{"compound": "platinum (Pt)", "space_group": "Fm-3m", "experimental value": "volume 15.08 Å³/atom (diffraction)", "method": "PBEsol", "volume per atom [Å^3/atom]": 15.0}
{"compound": "TiGeSiN4", "space_group": "Cm", "method": "PBEsol", "volume per atom [Å^3/atom]": 9.7}
{"compound": "L11 CuPt", "space_group": "R-3m", "method": "PBEsol", "volume per atom [Å^3/atom]": 13.4}
{"compound": "GaAl5P5As", "space_group": "Cm", "method": "GFN1-xTB (tight binding)", "volume per atom [Å^3/atom]": 21.6}
{"compound": "Cd5SeTe4", "space_group": "I-4", "system": "+3% uniaxial strain along [110]", "method": "PBEsol", "volume per atom [Å^3/atom]": 32.8}
{"compound": "MgCoO2", "space_group": "Cm", "system": "(100) biaxial strain, ε = -1%", "method": "MACE-MPA-0 (machine-learned potential)", "volume per atom [Å^3/atom]": 12.1}
{"compound": "KLiH2Te2", "space_group": "Pm", "system": "+0.8% strain applied along the [001] axis", "method": "PBE", "volume per atom [Å^3/atom]": 29.1}
{"compound": "MnPtGa", "space_group": "P63/mmc", "experimental value": "volume 15.08 Å³/atom (diffraction)", "method": "PET-OMat-S (machine-learned potential)", "volume per atom [Å^3/atom]": 15.1}
{"compound": "CsGaS2-mC16", "space_group": "C2/c", "experimental value": "volume 30.83 Å³/atom (diffraction)", "method": "PET-OMat-S (machine-learned potential)", "volume per atom [Å^3/atom]": 33.1}
{"compound": "graphite (carbon)", "space_group": "P63/mmc", "system": "(0001) biaxial strain, ε = +3%", "experimental value": "unstrained C (P63/mmc): volume 8.82 Å³/atom (diffraction)", "method": "vdW-DF", "volume per atom [Å^3/atom]": 10.0}
{"compound": "niobia (Nb2O5)", "space_group": "Pbam", "system": "(010) biaxial strain, ε = -0.75%", "experimental value": "unstrained Nb2O5 (C2/c): volume 11.91 Å³/atom (diffraction)", "method": "PBE", "volume per atom [Å^3/atom]": 17.5}
{"compound": "GaAlO3", "space_group": "Cm", "system": "-2% biaxial strain in the (010) plane", "method": "PBE", "volume per atom [Å^3/atom]": 10.0}
{"compound": "B2 nickel monoaluminide", "space_group": "Pm-3m", "system": "(111) biaxial strain, ε = +1.5%", "experimental value": "unstrained NiAl (Pm-3m): volume 11.96 Å³/atom (diffraction)", "method": "PBEsol", "volume per atom [Å^3/atom]": 12.0}
{"compound": "TiSnSi2O8", "space_group": "P3", "system": "88% unlike-species pairs, P3 ordering", "method": "rigid-ion Morse (force field)", "volume per atom [Å^3/atom]": 20.9}
{"compound": "Zn2SSe", "space_group": "P-4m2", "method": "CHGNet 0.3.0 (machine-learned potential)", "volume per atom [Å^3/atom]": 21.8}
{"compound": "Au", "space_group": "Im-3m", "experimental value": "Au (Fm-3m): volume 16.96 Å³/atom (diffraction)", "method": "PBE", "volume per atom [Å^3/atom]": 18.0}
{"compound": "NiFe9", "space_group": "P-6m2", "method": "r²SCAN", "volume per atom [Å^3/atom]": 11.9}
{"compound": "rhombohedral GeSe", "space_group": "R3m", "experimental value": "GeSe (Pnma): volume 22.57 Å³/atom (diffraction)", "method": "r²SCAN", "volume per atom [Å^3/atom]": 23.4}
{"compound": "PtCu2Al", "space_group": "P2/m", "method": "PBEsol", "volume per atom [Å^3/atom]": 13.0}
{"compound": "Ti5Si3C", "space_group": "P63/mcm", "system": "(0001) biaxial strain, ε = +1.5%", "method": "PBEsol", "volume per atom [Å^3/atom]": 13.8}
{"compound": "sylvite (muriate of potash)", "experimental value": "volume 31.15 Å³/atom (diffraction)", "method": "PBEsol", "volume per atom [Å^3/atom]": 30.5}
{"compound": "Ti3V2N5", "space_group": "R-3m", "method": "PET-OMAD-S (machine-learned potential)", "volume per atom [Å^3/atom]": 8.9}
{"compound": "ScCo6P4", "space_group": "P-6m2", "method": "PBE", "volume per atom [Å^3/atom]": 11.5}
{"compound": "WMo", "space_group": "Amm2", "system": "-0.75% strain applied along the [010] axis", "method": "PET-OMat-S (machine-learned potential)", "volume per atom [Å^3/atom]": 15.9}
{"compound": "In5Ga3Se8", "space_group": "P3m1", "method": "MACE-MPA-0+D3(BJ) (machine-learned potential)", "volume per atom [Å^3/atom]": 28.1}
{"compound": "cubic germanium(II) sulfide", "space_group": "Fm-3m", "system": "external pressure of 2 GPa", "experimental value": "GeS (Pnma) at ambient pressure: volume 20.54 Å³/atom (diffraction)", "method": "MACE-MPA-0 (machine-learned potential)", "volume per atom [Å^3/atom]": 19.8}
{"compound": "cubic ScPb2TaO6", "space_group": "Fm-3m", "method": "PBEsol", "volume per atom [Å^3/atom]": 13.3}
{"compound": "TiGeO4", "space_group": "R-3m", "method": "PET-OMat-S (machine-learned potential)", "volume per atom [Å^3/atom]": 23.1}
{"compound": "TaVSe5", "space_group": "I4mm", "method": "PBE", "volume per atom [Å^3/atom]": 37.9}
{"compound": "MnFe2Ni", "space_group": "C2/m", "system": "-1% biaxial strain in the (001) plane", "method": "MEAM (force field)", "volume per atom [Å^3/atom]": 11.7}
{"compound": "WMo2", "space_group": "Fmmm", "method": "r²SCAN", "volume per atom [Å^3/atom]": 15.8}
{"compound": "TiHfGe2", "space_group": "P-6m2", "method": "PBE", "volume per atom [Å^3/atom]": 18.0}